| crystal | space group | measured | theory | enthalpy of formation [eV/atom] |
|---|---|---|---|---|
| rhombohedral IKO3 | - | IKO3 (P1): formation enthalpy -508.4 kJ/mol, or -1.054 eV/atom (298 K) | r2SCAN+rVV10 | -1.0 |
| Ba2HN | R-3m | - | r²SCAN | -0.7 |
| α-AlCaF5 | - | - | r²SCAN | -4.0 |
| Ba3Ge4 | C2/m | - | r²SCAN | -0.6 |
| double perovskite La2MgO6Zr | - | - | r²SCAN | -3.6 |
| AgAs5BiP8Sb | Pnma | - | r²SCAN | 0.0 |
| Sr2Au2GeSi | P-6m2 | - | r²SCAN | -0.7 |
| B2 AlRh | - | formation enthalpy -212.7 kJ/mol (powder, direct synthesis calorimetry) | r²SCAN | -1.2 |
| Ca3Tl5 | Cmcm | - | r2SCAN+rVV10 | -0.4 |
| AlGaLi | Cmcm | - | r²SCAN | -0.2 |
| FO7Ta3 | Cmmm | - | r2SCAN+rVV10 | -3.1 |
| orthorhombic Se2Si | - | formation enthalpy -180 kJ/mol (298 K, thermochemical tables) | r2SCAN+rVV10 | -0.5 |
| FeP2Ti2 | I-42d | - | GGA-PBE | -0.9 |
| AgLi6Si2 | P-3m1 | - | r²SCAN | -0.2 |
| Ba2ZnI2Cl4 | Fmm2 | - | r2SCAN+rVV10 | -2.1 |
| PPtTh | P-6m2 | - | GGA-PBEsol | -1.4 |
| ClINbS2 | P-1 | - | vdW-DF-cx | -0.9 |
| BeLiNiSi | F-43m | - | r²SCAN | -0.3 |
| CsO3 | C2/m | - | r²SCAN | -0.6 |
| B2CaPtRh2 | Cmmm | - | r²SCAN | -0.7 |
| La17Sc15O48 | P-1 | - | r²SCAN | -3.8 |
| Te3Tl2 | Pnma | Te3Tl2 (C2/c): formation enthalpy -90.2 kJ/mol (at 298 K, by electromotive force measurements) | r²SCAN | -0.2 |
| ThCr2Si2-type KNi2Se2 | - | - | r²SCAN | -0.6 |
| SiP2 | P-421m | - | HSE | -0.1 |